Crystal & Symmetry & System & Method & Remark & Volume [Å³ per atom] & expt. \\
\hline
NaTi2O3 & P-3m1 & - & SevenNet-l3i5 (machine-learned potential) & - & 10.4 & - \\
AlGaSb$_{2}$ (aluminum gallium antimonide) & P3m1 & 4/4 superlattice & MACE-MPA-0 (machine-learned potential) & - & 29.8 & - \\
AgPt intermetallic & Pmmn & 2/2 superlattice & GGA-PBE & - & 16.6 & - \\
gallium nitride & P6$_{3}$/mmc & - & GGA-PBEsol & doubtful: it relaxed to a cell whose proportions differ from the given one's by over 8% & 11.4 & GaN (P63mc): volume = 11.52 Å³/atom (diffraction) \\
wurtzite aluminum phosphide & P6$_{3}$mc & - & r²SCAN & - & 20.6 & - \\
Ni$_{2}$SSe & P-6m2 & - & GGA-PBE & - & 14.5 & - \\
molybdenum mononitride & P6$_{3}$/mmc & - & SevenNet-0 (machine-learned potential) & - & 10.2 & MoN (P63mc): volume = 10.01 Å³/atom (diffraction) \\
In$_{2}$PSb & P-4m2 & - & GGA-PBE & - & 31.3 & - \\
GeSi$_{3}$ & P3m1 & - & GFN1-xTB (tight binding) & - & 22.6 & - \\
NbTiGe$_{2}$ (niobium titanium germanide) & Pmmm & - & GGA-PBEsol & - & 16.0 & - \\
Zn$_{2}$STe & P-4m2 & - & GGA-PBE & - & 24.6 & - \\
TaTiNb$_{2}$C$_{2}$ (tantalum titanium niobium carbide) & P3m1 & 1/1 superlattice & GGA-PBE & - & 13.8 & - \\
Fe$_{2}$Co$_{3}$Ni$_{3}$ intermetallic & P-4m2 & - & GGA-PBE & - & 11.1 & - \\
FePt$_{2}$Ni intermetallic & Pmmm & - & PET-OMat-S (machine-learned potential) & - & 13.2 & - \\
In3AlAs2P2 & Pmm2 & 2 + 2 superlattice & MACE-MPA-0+D3(BJ) (machine-learned potential) & - & 25.6 & - \\
Al$_{2}$AsP & Pmmn & 2/2 superlattice & GGA-PBE & - & 17.4 & - \\